compound	symmetry	system	method	result	lab value
tetragonal RhCu2	I4/mmm	-	r²SCAN+rVV10	density of states within about 0.2 eV of the Fermi level 1.025 states/eV per atom; mean Fermi velocity 3.286 10⁵ m/s	-
cubic aluminium monoselenide (AlSe)	Fm-3m	in the unit cell of InSe	PBEsol	density of states within about 0.2 eV of the Fermi level 0.547 states/eV per atom; mean Fermi velocity 7.452 10⁵ m/s	-
Ta2GaC MAX phase	P63/mmc	+1.2% strain applied along the [1-100] axis	r²SCAN+SOC	density of states within about 0.2 eV of the Fermi level 0.392 states/eV per atom; energy relative to the unstrained cell 1.657 meV/atom; uniaxial stress, positive in tension 3.041 GPa	-
cubic TiPdNiGa	F-43m	-	r2SCAN	density of states within about 0.2 eV of the Fermi level 0.788 states/eV per atom; mean Fermi velocity 3.020 10⁵ m/s; Drude plasma energy (mean over directions) 3.938 eV; resistivity times mean free path, ρλ (mean over directions) 10.44 10⁻¹⁶ Ω m²	-
trigonal HfW2S2Se4	P3m1	-	r2SCAN	density of states within about 0.2 eV of the Fermi level 0.286 states/eV per atom	-
MnSi2	P4/mmm	-	HSE06	density of states within about 0.2 eV of the Fermi level 0.133 states/eV per atom; spin polarisation near the Fermi level -67.88 %; largest spin moment on one atom 1.038 μB	-
tetragonal Ca4AuZn	P4/mmm	-	HSEsol	density of states within about 0.2 eV of the Fermi level 0.691 states/eV per atom	-
trigonal ZnLaPt2Al2	P-3m1	-	PBEsol	density of states within about 0.2 eV of the Fermi level 0.499 states/eV per atom; shear modulus (Hill average) 32.71 GPa; Young's modulus (Hill average) 89.48 GPa; elastic constant C11 191.7 GPa; elastic constant C12 116.4 GPa; elastic constant C13 78.09 GPa	-
hexagonal TiReSi	P-62m	-	BEEF-vdW	density of states within about 0.2 eV of the Fermi level 0.270 states/eV per atom	-
orthorhombic HfRhNiCu	Pmmm	(001) in-plane biaxial strain of -0.8%	LDA	density of states within about 0.2 eV of the Fermi level 0.294 states/eV per atom; mean Fermi velocity 2.903 10⁵ m/s; energy relative to the unstrained cell 1.777 meV/atom; mean in-plane stress, positive in tension -2.655 GPa	-
tetragonal TaCuAl2	P4/mmm	in the unit cell of TaCuGa2	LDA+SOC	density of states within about 0.2 eV of the Fermi level 0.263 states/eV per atom; mean Fermi velocity 6.203 10⁵ m/s	-
SrNiRuGe2	I-4m2	-3% biaxial strain in the (001) plane	r²SCAN+rVV10	density of states within about 0.2 eV of the Fermi level 0.305 states/eV per atom; energy relative to the unstrained cell 18.46 meV/atom; mean in-plane stress, positive in tension -5.273 GPa	-
rhombohedral ordered NbGe0.5Sn0.5	R-3m	in the unit cell of Pb2GeSn	HSE06	density of states within about 0.2 eV of the Fermi level 0.566 states/eV per atom	-
trigonal MgYAlGe2	P3m1	-	vdW-DF3-opt1	density of states within about 0.2 eV of the Fermi level 0.165 states/eV per atom	-
hexagonal CaCuB	P-6m2	-	rVV10	density of states within about 0.2 eV of the Fermi level 0.734 states/eV per atom	-
orthorhombic NiSi2P3	Imm2	+1% strain applied along the [100] axis	AM05	density of states within about 0.2 eV of the Fermi level 0.253 states/eV per atom	-
C54 titanium disilicide	-	(010) in-plane biaxial strain of -1%	r2SCAN	density of states within about 0.2 eV of the Fermi level 0.337 states/eV per atom; Drude plasma energy (mean over directions) 5.348 eV; resistivity times mean free path, ρλ (mean over directions) 12.15 10⁻¹⁶ Ω m²; energy relative to the unstrained cell 4.030 meV/atom; mean in-plane stress, positive in tension -4.864 GPa	unstrained TiSi2 (Fddd): plasma energy 4.2 eV (Drude fit to optical constants)
trigonal Pt3Au2	P-3m1	-	LAK	density of states within about 0.2 eV of the Fermi level 0.864 states/eV per atom	-
PtPdAl2	Fm-3m	-	HSE06	density of states within about 0.2 eV of the Fermi level 0.261 states/eV per atom; mean Fermi velocity 12.24 10⁵ m/s	-
cubic CaYCuZn	F-43m	-	r²SCAN+rVV10	density of states within about 0.2 eV of the Fermi level 0.619 states/eV per atom; mean Fermi velocity 4.999 10⁵ m/s	-
CrB-type niobium monoboride	-	-	r²SCAN+D3(BJ)	density of states within about 0.2 eV of the Fermi level 0.223 states/eV per atom; mean Fermi velocity 6.285 10⁵ m/s	-
tetragonal Ir2MnAl	P4/mmm	-	HSE06	density of states within about 0.2 eV of the Fermi level 0.240 states/eV per atom; spin polarisation near the Fermi level 49.11 %; largest spin moment on one atom 4.218 μB	-
tetragonal CaPdSi	P4/nmm	-	HSE06	density of states within about 0.2 eV of the Fermi level 0.450 states/eV per atom	-
tetragonal BaIn2Ga2	I4/mmm	under 6 GPa pressure	LDA	density of states within about 0.2 eV of the Fermi level 0.203 states/eV per atom	-
Mo2O3	R-3c	-	HSE06	density of states within about 0.2 eV of the Fermi level 0.105 states/eV per atom	-
InBi	P4/nmm	-	optB88-vdW	density of states within about 0.2 eV of the Fermi level 0.295 states/eV per atom; mean Fermi velocity 5.769 10⁵ m/s	-
Cu2In	C2/c	-	HSE06	density of states within about 0.2 eV of the Fermi level 0.249 states/eV per atom	-
full-Heusler ZrRu2Sn	-	(001) in-plane biaxial strain of +1%	r2SCAN	density of states within about 0.2 eV of the Fermi level 0.082 states/eV per atom; energy relative to the unstrained cell 4.059 meV/atom; mean in-plane stress, positive in tension 3.872 GPa	-
hexagonal V4SnN2O	P-6m2	-	r2SCAN	density of states within about 0.2 eV of the Fermi level 0.796 states/eV per atom	-
HfIrCu	Cmcm	+1.6% biaxial strain in the (010) plane, other dimensions held	vdW-DF3-opt1	density of states within about 0.2 eV of the Fermi level 0.572 states/eV per atom; energy relative to the unstrained cell 9.427 meV/atom; mean in-plane stress, positive in tension 6.685 GPa	-
tetragonal La4Al2O	I4/mmm	-	r2SCAN	density of states within about 0.2 eV of the Fermi level 0.687 states/eV per atom	-
tetragonal Ta3W5	I-4m2	-	HSE06	density of states within about 0.2 eV of the Fermi level 0.440 states/eV per atom	-